DFT results

formula, space group, system, method, result, expt.
Sn3Ge8Pb, P3m1, -2.25% biaxial strain in the (11-20) plane, r²SCAN, lattice constant a 4.180 Å; lattice constant c 20.56 Å; density 6.004 g/cm³; mean distance to the nearest neighbour 2.532 Å; shortest distance from Sn to its first shell of neighbours 2.583 Å; longest distance from Sn to its first shell of neighbours 2.629 Å, -
Cd3Ir2Ag, "P4/mmm, no. 123", -, r²SCAN, lattice constant a 3.278 Å; lattice constant c 9.566 Å; density 13.40 g/cm³; mean distance to the nearest neighbour 2.791 Å, -
ScSb3Se4Te2, "Cm, no. 8", -, r²SCAN+D3(BJ), lattice constant a 19.93 Å; lattice constant b 4.031 Å; lattice constant c 7.257 Å; density 5.625 g/cm³; mean distance to the nearest neighbour 2.736 Å; β of the conventional cell 96.30 °, -
In5SnSb3Te, "P1, no. 1", uniaxial strain ∥ [010]: -3.6%, r²SCAN, lattice constant a 6.643 Å; lattice constant b 7.772 Å; lattice constant c 8.147 Å; density 5.590 g/cm³; mean distance to the nearest neighbour 2.804 Å; shortest distance from Sb to its first shell of neighbours 2.805 Å, -
AuAlS2, P2/c, -, HSE06, lattice constant a 6.956 Å; lattice constant b 3.549 Å; lattice constant c 6.151 Å; density 6.354 g/cm³; mean distance to the nearest neighbour 2.346 Å; β of the conventional cell 97.46 °, -
Cu3Au-type MnPt3, -, +2% (111) biaxial strain, r²SCAN, lattice constant a 3.942 Å; density 17.37 g/cm³; mean distance to the nearest neighbour 2.755 Å; shortest distance from Mn to its first shell of neighbours 2.755 Å; longest distance from Mn to its first shell of neighbours 2.820 Å; strain normal to the (111) plane -1.526 %, unstrained MnPt3 (Pm-3m): a = 3.9 Å (diffraction)
La2PtTe, "R-3m, no. 166", -, r²SCAN, lattice constant a 4.316 Å; lattice constant c 23.25 Å; density 7.975 g/cm³; mean distance to the nearest neighbour 3.079 Å, -
ordered Mg0.75Zn0.25O, "Pmm2, no. 25", -1.5% (001) biaxial strain, r²SCAN, lattice constant a 3.427 Å; lattice constant b 4.156 Å; lattice constant c 6.123 Å; density 3.852 g/cm³; mean distance to the nearest neighbour 2.005 Å; shortest distance from Mg to its first shell of neighbours 1.993 Å, -
Bi2O3, P-421c, -, r²SCAN, lattice constant a 7.851 Å; lattice constant c 5.635 Å; density 8.911 g/cm³; mean distance to the nearest neighbour 2.113 Å, "a = 7.743, c = 5.631 Å (β), density = 9.14 g/cm³ (β, tetragonal)"
In2Hf2O7, "C2/m, no. 12", -, HSE06, lattice constant a 6.752 Å; lattice constant b 9.107 Å; lattice constant c 5.492 Å; density 6.984 g/cm³; mean distance to the nearest neighbour 1.988 Å; β of the conventional cell 100.3 °, -
Hf2Ir, "I4/mcm, no. 140", -, r²SCAN, lattice constant a 6.438 Å; lattice constant c 5.741 Å; density 15.33 g/cm³; mean distance to the nearest neighbour 2.776 Å, -
CsSnGaF6, P1, -2.4% uniaxial strain along [001], PBEsol, lattice constant a 5.667 Å; lattice constant b 5.721 Å; lattice constant c 5.672 Å; density 4.450 g/cm³; longest distance from F to its first shell of neighbours 2.209 Å; mean transverse strain 0.463 %, -